Compound, Symmetry, Case, experimental value, Theory, Theoretical E_g [eV]
Si3GeC4, "Cm, No. 8", "Cm ordering, 38% unlike pairs", -, DFT-HSE06, 3.05
Fe3Pd5, "P4/mmm, No. 123", -2.4% uniaxial strain parallel to [100], -, PBEsol+DMFT, 0.00
AgAlSiTe2Se2, "P1, No. 1", -, -, DFT-HSE06, 2.39
Fe5Co2Pt2Ni, "P4mm, No. 99", -, -, DFT-PBEsol, 0.00
NiCu4Al2, "R-3m, No. 166", +2.4% uniaxial strain parallel to [11-20], -, DFT-PBEsol, 0.00
Si2PN3, "P21, No. 4", -, -, DFT-r2SCAN, 2.37
HfFe4Pd, F-43m, -, -, PBEsol+DMFT, 0.00
Sn3Ge3Cl16, "P1, No. 1", -, -, DFT-HSE06, 2.50
HfSn3S6Se2, "P3m1, No. 156", -, -, r²SCAN+rVV10, 0.75
Hf3ZrCu4, P4/mmm, -, -, HLE17, 0.00
niobium digermanide, "Pnma, No. 62", -, "NbGe2 (P6222): band gap = 0 eV (a metal, no gap)", DFT-HSE06, 0.00
InAl2As2Sb, "Cm, No. 8", constrained to the InAl2P2Sb lattice, -, DFT-HSE06, 1.67
Ca2MoSeO8, I-4, -, -, DFT-HSE06, 5.54
InGaSe2, P3m1, -, -, HSEsol, 1.22
molybdenum trichloride, "Pm-3m, No. 221", -, -, WC, 0.00
WCo2Zn, P4/mmm, "-2.4% biaxial strain in the (001) plane, other dimensions held", -, DFT-HSE06, 0.00
Zr3TiSb4, "P3m1, No. 156", -, -, PBEsol+DMFT, 0.00
Co4Au5, I4/mmm, spins ferromagnetic, -, LDA (VWN), 0.00
Ge8H19AlCl2N2, "P21, No. 4", -, -, HSE06+D3, 4.10
CaTiH5, "Imma, No. 74", -, -, r²SCAN+D3(BJ), 0.00
Sr3SiO, "Pm-3m, No. 221", constrained to the Ca3SiO lattice, "Sr3SiO (Pnma): optical gap = 0.84 eV (from a Tauc plot for a direct gap, at room temperature, by diffuse reflectance, on a pressed powder)", DFT-r2SCAN, 0.00
iron, "Fm-3m, No. 225", +1.5% uniaxial strain parallel to [111], "unstrained Fe (Im-3m): band gap = 0 eV (a metal, no gap)", GW (G0W0 from PBE), 0.00
Li7TaO6, "R3, No. 146", -0.5% isotropic strain within the (10-10) plane, -, evGW0@r²SCAN, 7.36
Hf2V3Os, "R-3m, No. 166", -, -, WC, 0.00